DFT results

r²SCAN run on Ca3PBr3 (space group Pm-3m), uniaxial strain ε = -1% along [001] finished: calculated minimum direct energy gap = 1.977 eV
PBEsol run on Rb2SeCl4Br2 (space group I4/mmm) finished: cell volume per atom = 29.1 Å³ per atom
HSE06 run on Mo3B4 (space group Immm) finished: cell volume per atom = 9.5 Å³ per atom
r2SCAN+rVV10 run on CrBr2Cl (space group P1) (remark: doubtful) finished: effective mass of electrons = 2.22 m₀
MACE-MPA-0 (machine-learned potential) run on VZrCrRu (space group P4mm) finished: B_0 = 178 GPa
PBEsol run on TeO3 (space group R-3c), +3% uniaxial strain along [0001] finished: ΔE vs. the undeformed cell = 6.193 meV/atom, stress along the uniaxial loading direction (positive for tension) = 5.830 GPa
HSE06 run on Cu2Ag (space group P-3m1) finished: enthalpy of formation = 0.10 eV/atom
r²SCAN run on Ba2Au4ZnGaIn2 (space group C222) finished: cell volume per atom = 24.7 Å³ per atom
r2SCAN+SOC run on HfZrSn (space group I4mm) finished: enthalpy of formation = -0.40 eV/atom
HSE06 run on 1T-SiTe2, (0001) biaxial strain, ε_∥ = +2.4%, ε_⊥ = 0 finished: average DOS within approximately ±0.2 eV of the Fermi level = 0.330 states/eV per atom, ⟨v_F⟩ = 4.405 10⁵ m/s
r2SCAN+D4 run on alpha-rhombohedral B, (0001) biaxial strain, ε_∥ = +2.4%, ε_⊥ = 0 (remark: without LO-TO splitting) finished: highest-frequency Γ mode without LO–TO splitting = 1164 cm-1
PBEsol run on AlN (space group F-43m), -1% uniaxial strain along [110] finished: low-frequency dielectric constant = 8.5 [experimental value: AlN (F-43m): static permittivity 8.07 (film, from the ellipsometric dielectric function)]
HISS run on SrFe2C2 (space group I4/mmm) finished: cell volume per atom = 12.5 Å³ per atom
rev-vdW-DF2 run on BN (space group Fmm2), -1% biaxial strain in the (010) plane finished: calculated E_gap = 3.41 eV [experimental value: unstrained BN (hexagonal, P63/mmc): band gap 6.4 eV (approximate)]
HSE12s+SOC run on YScAg2Ge2 (space group P3m1) finished: average DOS within approximately ±0.2 eV of the Fermi level = 0.115 states/eV per atom
HISS run on MgZr2Rh (space group P4mm), external pressure of 3 GPa finished: minimum optical phonon frequency ω_min at the Γ point (imaginary modes negative) = 135.1 cm-1